According to GGA-PBE, ZnSnO3 [C2/m, No. 12] has a lattice constant a of 13.04 Å, a lattice constant b of 3.276 Å, a lattice constant c of 6.174 Å, a density of 6.026 g/cm³, a mean distance to the nearest neighbour of 1.988 Å and a β of the conventional cell of 104.2 °.
At the GGA-PBE level, Li2Ti3NbO8 [R-3m] shows a lattice constant a of 6.028 Å, a lattice constant c of 14.78 Å, a density of 4.052 g/cm³ and a mean distance to the nearest neighbour of 2.018 Å.
According to PBE+U, Rb2Nb4V2O13 [C2/m, No. 12] has a lattice constant a of 16.23 Å, a lattice constant b of 4.046 Å, a lattice constant c of 9.652 Å and a β of the conventional cell of 99.70 °.
At the GGA-PBE level, RuAs4 [P2_1/c, No. 14] (+2% equibiaxial strain in (100)) shows a lattice constant a of 4.998 Å, a lattice constant b of 5.194 Å, a lattice constant c of 7.722 Å, a density of 6.739 g/cm³, a mean distance to the nearest neighbour of 2.478 Å and a shortest distance from As to its first shell of neighbours of 2.463 Å.
According to GGA-PBE, HoFe3Ge2 [P6/mmm, No. 191] has a lattice constant a of 5.209 Å and a lattice constant c of 3.864 Å.
According to PBE+D3(BJ), ScSbTe3 [Cm] (at 1 GPa) has a lattice constant a of 13.84 Å, a lattice constant b of 3.984 Å, a lattice constant c of 10.06 Å, a density of 6.601 g/cm³ and a mean distance to the nearest neighbour of 2.924 Å.
At the GGA-PBEsol level, HfSi2N4 [Cc] shows a lattice constant a of 6.201 Å, a lattice constant b of 9.591 Å, a lattice constant c of 5.681 Å, a density of 6.513 g/cm³, a mean distance to the nearest neighbour of 1.761 Å and a β of the conventional cell of 118.7 °.
At the GGA-PBEsol level, Ta3Nb4VC4 [P3m1, No. 156] shows a lattice constant a of 3.081 Å, a lattice constant c of 19.50 Å, a density of 10.49 g/cm³ and a mean distance to the nearest neighbour of 2.155 Å.
According to r²SCAN, a free-standing 2D crystal of TiPt2S2Se4 (uniaxial strain εxx = +2%, x ∥ shortest lattice vector) has a lattice constant a of 3.678 Å, a lattice constant b of 18.17 Å, a mean distance to the nearest neighbour of 2.445 Å, a height between the outermost atoms of 3.106 Å, a shortest distance from Se to its first shell of neighbours of 2.471 Å and a longest distance from Se to its first shell of neighbours of 2.649 Å.
At the GGA-PBEsol level, MnFePtCo [Pmmm] (-0.5% biaxial strain in the (100) plane) shows a lattice constant a of 3.635 Å, a lattice constant b of 3.642 Å, a lattice constant c of 7.215 Å, a density of 12.68 g/cm³, a mean distance to the nearest neighbour of 2.561 Å and a shortest distance from Mn to its first shell of neighbours of 2.561 Å.
According to GGA-PBE, Cu2ZnO4 [I4_1/amd, No. 141] (+2% equibiaxial strain in (110)) has a lattice constant a of 5.494 Å, a lattice constant c of 11.03 Å, a density of 5.121 g/cm³, a mean distance to the nearest neighbour of 1.880 Å, a shortest distance from Cu to its first shell of neighbours of 1.861 Å and a longest distance from Cu to its first shell of neighbours of 1.866 Å.
At the GGA-PBE level, RuCoNiSi6 [P3m1, No. 156] (under an applied pressure of 20 GPa) shows a lattice constant a of 3.731 Å, a lattice constant c of 9.367 Å, a density of 5.695 g/cm³, a mean distance to the nearest neighbour of 2.264 Å, a shortest distance from Si to its first shell of neighbours of 2.215 Å and a longest distance from Si to its first shell of neighbours of 2.879 Å.
When Cd2Ta2O7 (Fd-3m) is measured, a = 10.376 Å (cubic, romeite type). At the GGA-PBEsol level, Cd2Ta2O7 [Fd-3m] shows a lattice constant a of 10.39 Å, a density of 8.266 g/cm³ and a mean distance to the nearest neighbour of 2.046 Å.
Experiment gives unstrained Pt5InP (P4/mmm) a = 3.95, c = 6.981 Å (powder, Rietveld refinement). At the GGA-PBEsol level, Pt5InP [P4/mmm, No. 123] (+0.75% equibiaxial strain in (001)) shows a lattice constant a of 3.980 Å, a lattice constant c of 6.929 Å, a density of 16.96 g/cm³, a mean distance to the nearest neighbour of 2.547 Å, a shortest distance from In to its first shell of neighbours of 2.814 Å and a longest distance from In to its first shell of neighbours of 2.858 Å.
In experiments on Sr2RhO4 (K2MgF4 type, I4/mmm) at ambient pressure, a = 3.85, c = 12.9 Å. At the GGA-PBE level, Sr2RhO4 [I4/mmm, No. 139] (under an applied pressure of 6 GPa) shows a lattice constant a of 3.872 Å, a lattice constant c of 12.55 Å, a density of 6.038 g/cm³ and a mean distance to the nearest neighbour of 2.099 Å.
According to GGA-PBE, ordered Cs0.5Na0.5F [R-3m, No. 166] (+1% equibiaxial strain in (0001)) has a lattice constant a of 3.844 Å, a lattice constant c of 19.10 Å, a density of 3.951 g/cm³, a mean distance to the nearest neighbour of 2.644 Å, a shortest distance from Cs to its first shell of neighbours of 2.950 Å and a longest distance from Cs to its first shell of neighbours of 2.950 Å.
At the GGA-PBE level, Fe3Ni4Hg [Pmmm, No. 47] shows a lattice constant a of 3.647 Å, a lattice constant b of 3.724 Å, a lattice constant c of 7.350 Å, a density of 10.03 g/cm³, a mean distance to the nearest neighbour of 2.509 Å and a shortest distance from Fe to its first shell of neighbours of 2.462 Å.
At the GGA-PBEsol level, Pt3Zn3Sn2 [Pmm2] shows a lattice constant a of 4.067 Å, a lattice constant b of 5.715 Å, a density of 12.50 g/cm³, a mean distance to the nearest neighbour of 2.641 Å and a shortest distance from Sn to its first shell of neighbours of 2.781 Å.
According to GGA-PBE, ordered Cd2MnSe1.5Te1.5 [Pm, No. 6] has a lattice constant a of 7.748 Å, a lattice constant b of 4.480 Å, a lattice constant c of 10.89 Å, a density of 5.182 g/cm³, a mean distance to the nearest neighbour of 2.678 Å and a β of the conventional cell of 90.11 °.
At the GGA-PBEsol level, HfZrW2Mo2 [Imm2] shows a lattice constant a of 5.305 Å, a lattice constant b of 5.354 Å, a lattice constant c of 7.535 Å, a density of 12.87 g/cm³, a mean distance to the nearest neighbour of 2.811 Å and a shortest distance from Zr to its first shell of neighbours of 3.117 Å.
At the GGA-PBEsol level, CrTaO4 [I4_1md, No. 109] (antiferromagnetic order between adjacent (001) planes) shows a lattice constant a of 6.578 Å, a lattice constant c of 5.956 Å, a density of 7.652 g/cm³ and a mean distance to the nearest neighbour of 1.943 Å.
According to PBE+D3(BJ), TiPb2S6 [P-3m1, No. 164] (+0.75% equibiaxial strain in (0001)) has a lattice constant a of 3.711 Å, a lattice constant c of 16.68 Å, a density of 5.463 g/cm³, a mean distance to the nearest neighbour of 2.607 Å, a shortest distance from Pb to its first shell of neighbours of 2.664 Å and a longest distance from Pb to its first shell of neighbours of 2.669 Å.
At the GGA-PBE level, ordered In0.5Al0.5Te [R-3m, No. 166] shows a lattice constant a of 4.160 Å, a lattice constant c of 23.42 Å, a density of 5.635 g/cm³, a mean distance to the nearest neighbour of 2.984 Å, a shortest distance from Al to its first shell of neighbours of 2.857 Å and a longest distance from Al to its first shell of neighbours of 2.857 Å.
Measurements on PbSe (clausthalite, Fm-3m) find a density of 8.1 g/cm³ (288 K). According to rev-vdW-DF2, PbSe [Cmcm] has a lattice constant a of 4.279 Å, a lattice constant b of 11.99 Å, a lattice constant c of 4.473 Å, a density of 8.285 g/cm³ and a mean distance to the nearest neighbour of 2.847 Å.